First-principles data

Formula, Space group, System, observed, Theory, Remark, Cell volume per atom [Å3/atom]
Sr2AuBiO6, C2/m, -0.8% (010) biaxial strain, -, PBEsol, -, 14.9
ordered TlAl0.5Ga0.5S2, I-42m, -, -, SevenNet-l3i5 (machine-learned potential), -, 26.1
WMoTeSe3, Pm, -, -, rVV10, -, 22.7
HfZrCS, P-6m2, -, -, PBEsol, -, 14.8
cristobalite-type BAsO4, I-4, +2.4% (110) biaxial strain, unstrained BAsO4 (I-4): volume = 11.26 Å³/atom (diffraction), PET-MAD-S 1.6 (machine-learned potential), -, 11.9
LaRu2AsP, I4mm, -, -, r²SCAN, -, 18.4
ScAuAg2, I4/mmm, -, -, HISS, -, 18.1
HfO2, Pca2_1, uniaxially strained by -0.5% along [100], unstrained HfO2 (P21/c): volume = 11.53 Å³/atom (diffraction), PET-OMAD-S (machine-learned potential), -, 10.9
ordered AlAs0.25Sb0.75, R3m, -, -, MACE-MPA-0 (machine-learned potential), -, 28.2
TiNbNi2Zn2, P-3m1, +2% uniaxial strain along [1-100], -, PET-OMat-S (machine-learned potential), -, 13.9
ordered Ga0.4Al0.6P, I-4m2, -, -, HISS, -, 20.2
Mg4Sc4CoNi, Cmmm, -, -, HISS, -, 20.7
Sr2LaAgF8, I4/mmm, -, -, r2SCAN+D3(BJ)-ATM, -, 16.0
SnSe, Fmm2, under 4 GPa, SnSe (Fm-3m) at ambient pressure: volume = 27.27 Å³/atom (diffraction), rev-vdW-DF2, -, 26.0
LaAgO3, R-3c, -, -, HSE06, -, 13.4
IO2F, Cc, +3% (010) biaxial strain, -, HSE06+D3(BJ), doubtful: it relaxed to a cell whose proportions differ from the given one's by over 8%, 16.2